Q: What does r2SCAN meta-GGA give for half-Heusler LuNiSb?
A: The average volume per atom is 20.2 Å3/atom.
Experiment gives it a volume of 20.04 Å³/atom (diffraction).

Task: estimate the DFT (PBEsol) result for Ge1 N8 Si2 Sn3 (No. 6) (+1% biaxial strain parallel to (001)).
Answer: strain energy per atom 1.451 meV per atom and mean biaxial stress (tension positive) 1.880 GPa

Q: What does DFT (PBE) give for CsCl-type ruthenium monoaluminide?
A: The average DOS within approximately ±0.2 eV of the Fermi level is 0.822 states/eV per atom, the mean magnitude of the group velocity on the Fermi surface is 5.417 10⁵ m/s, the shear modulus (VRH average) is 105.8 GPa, the E$_{Hill}$ is 269.6 GPa, the elastic constant C$_{11}$ is 311.4 GPa and the elastic constant C$_{12}$ is 143.3 GPa.
When it is measured, the shear modulus is 106 GPa (polycrystal, experimental column of Table 8) and the Young's modulus is 267 GPa.

Q: What does MACE-MPA-0 (machine-learned potential) give for the Mg-Cd-Pb compound Mg$_2$CdPb (No. 25) (remark: without LO-TO splitting)?
A: The ω$_{max}$(Γ) is 181 cm^-1.